Computed values

| Compound | Symmetry | Case | Method | Remark | Calculated E_gap [eV] | experimental value |
|---|---|---|---|---|---|---|
| Y-CsSnI3 | - | - | optB86b-vdW | - | 2.01 | - |
| Sm2O3 | C2/m | on the r2SCAN structure | r2SCAN0 | 4f levels left out | 6.33 | Sm2O3 (B-form, C2/m): optical gap = 5.04 eV (film, 298 K, UV absorption edge) |
| half-Heusler LaPdBi | - | - | HSE06 | - | 0.47 | band gap = 0.05 eV (polycrystal, Arrhenius slope of high-temperature resistivity) |
| BiVO2(SeO3)2 | P2_1/c | - | HSE06+D3 | - | 3.61 | - |
| BaSnS2 | P2_1/c | r2SCAN+rVV10 optimized structure | QSGW with the vertex | - | 2.91 | band gap = 2.4 eV (monoclinic) |
| filled skutterudite CeFe4P12 | Im-3 | geometry optimized with r2SCAN | mBJ | - | 0.49 | optical gap = 0.23 eV (filled skutterudite, optical) |
| Ba2V4Te3O18 | C2/c | - | r2SCANh | - | 4.03 | - |
| B2 TlBr | - | r2SCAN+rVV10 optimized structure | an optimally tuned hybrid with spin-orbit coupling | - | 2.30 | band gap = 2.8 eV |